First-principles data

compound & space group & theory & remark & cell volume per atom [Å3/atom] & measured \\
\hline
Ru$_{2}$TiSi & Fm$\bar{3}$m & revPBE & - & 13.6 & - \\
γ-germanium nitride & Fd$\bar{3}$m & LAK & - & 10.2 & - \\
lithium metagermanate & Cmc2$_{1}$ & r²SCANh & - & 10.5 & volume 10.66 Å³/atom (diffraction) \\
L10 FePt & P4/mmm & AM05 & - & 13.3 & volume 13.70 Å³/atom (diffraction) \\
Cs$_{2}$AgVS$_{4}$ & Fddd & optB86b-vdW & - & 30.1 & volume 30.87 Å³/atom (diffraction) \\
Ni2NbAl & Fm-3m & PBEsol & - & 13.0 & - \\
mercuric chloride & Pnma & BEEF-vdW & it relaxed far from the starting structure & 34.9 & volume 27.37 Å³/atom (diffraction) \\
sodium borohydride & P4$_{2}$/nmc & r²SCANh & - & 8.9 & - \\
ZrSnS3 & Pnma & PBE & - & 25.5 & volume 23.63 Å³/atom (295 K, diffraction) \\
bixbyite-type thulium(III) sulfide & - & SCAN & - & 24.1 & volume 24.35 Å³/atom (diffraction) \\
C54-titanium disilicide & - & revTPSS & - & 13.8 & volume 14.14 Å³/atom (diffraction) \\
GdPd & Cmcm & HSE06+D3 & - & 21.6 & volume 22.41 Å³/atom (diffraction) \\
tungsten oxytetrafluoride & P$\bar{1}$ & HSEsol & it relaxed far from the starting structure & 18.5 & WOF4 (C2/m): volume 14.86 Å³/atom (diffraction) \\
K$_{3}$SmGa$_{3}$B$_{12}$S$_{12}$I & P6$_{3}$22 & rVV10 & - & 21.1 & volume 21.05 Å³/atom (293 K, diffraction) \\
β-PbO2 & P42/mnm & r2SCAN & - & 14.1 & volume 13.87 Å³/atom (diffraction) \\
chalcopyrite copper gallium sulfide & I$\bar{4}$2d & revPBE & - & 19.7 & volume 18.72 Å³/atom (diffraction) \\
orthorhombic silver sulfate & Fddd & PET-OMat (a learned potential that was trained on PBE), at its own relaxed structure and not DFT's & - & 14.6 & volume 13.40 Å³/atom (diffraction) \\
rocksalt terbium nitride & - & revTPSS & - & 14.9 & volume 15.01 Å³/atom (diffraction) \\
ErBiW$_{2}$O$_{9}$ & Pnma & HSE06 & - & 13.6 & volume 13.79 Å³/atom (293 K, diffraction) \\
zirconium dodecaboride & Fm$\bar{3}$m & rev-vdW-DF2 & - & 7.8 & volume 7.81 Å³/atom (140 K, diffraction) \\
antimony pentoxide & C2/c & revPBE & - & 12.4 & volume 11.37 Å³/atom (diffraction) \\
C14 ScFe$_{2}$ & - & r²SCAN+D4 & - & 14.5 & ScFe2 (Fd-3m): volume 14.53 Å³/atom (diffraction) \\
AlB2-type hafnium diboride & - & PBEsol & - & 9.8 & volume 9.90 Å³/atom (diffraction) \\
KFeO2 & Pbca & PBE+U & - & 16.4 & volume 15.55 Å³/atom (diffraction) \\
Tl$_{4}$CdI$_{6}$ & P4/mnc & optB88-vdW & - & 37.8 & volume 37.19 Å³/atom (293 K, diffraction) \\
germanium & - & PBE+D3 & - & 23.1 & volume 22.63 Å³/atom (diffraction) \\
spinel CdIn2O4 & Fd-3m & MS2 & - & 13.9 & volume 13.75 Å³/atom (diffraction) \\
orthorhombic lead chloride & - & PBE & - & 28.2 & volume 25.91 Å³/atom (diffraction) \\
B1 sodium fluoride & - & optB88-vdW & - & 12.4 & volume 12.49 Å³/atom (341 K, diffraction) \\
RuGa$_{2}$ & Fddd & LAK & - & 14.6 & - \\
CsCl-type cesium auride & Pm$\bar{3}$m & r²SCAN0 & - & 39.9 & volume 38.60 Å³/atom (293 K, diffraction) \\
Fe$_{2}$Mo$_{3}$O$_{8}$ & P6$_{3}$mc & HSE06+D3 & D3 may have made this false & 11.0 & volume 11.20 Å³/atom (diffraction) \\